{"compound": "(112) copper(I) perrhenate surface", "space_group": "Cmcm", "method": "r²SCAN+U", "surface energy γ [J/m2]": 0.2}
{"compound": "layered lithium cobalt oxide", "system": "temperature: 300", "method": "r²SCAN+U", "maximum directional κL at 300 K from the r2SCAN+U phonon Boltzmann transport equation [W/m-K]": 41.03, "average κL at 300 K without isotope scattering (r2SCAN+U, phonon BTE) [W/m-K]": 30.54, "Γ_4ph/Γ_total of heat-carrying phonons at 300 K (r2SCAN+U, BTE) [%]": 15.8, "phonon mean free path at 50% cumulative lattice thermal conductivity at 300 K (BTE, r2SCAN+U) [nm]": 28.7, "a-axis lattice thermal conductivity κ_lat at 300 K (r2SCAN+U, phonon BTE) [W/m-K]": 41.03, "lattice contribution to the thermal conductivity along b at 300 K (Peierls–Boltzmann equation, r2SCAN with a Hubbard U correction) [W/m-K]": 41.03, "observed": "thermal conductivity = 4 W/(m K) (polycrystal, 280 K, steady-state)"}
{"compound": "GaSiAsSe", "space_group": "R3m", "system": "(0001) surface", "method": "r²SCAN+rVV10", "surface energy γ [J/m2]": 0.1}
{"compound": "Ag2GeTe3", "space_group": "Cc", "method": "r²SCAN+rVV10", "net magnetic moment μ [μB/atom]": 0.0}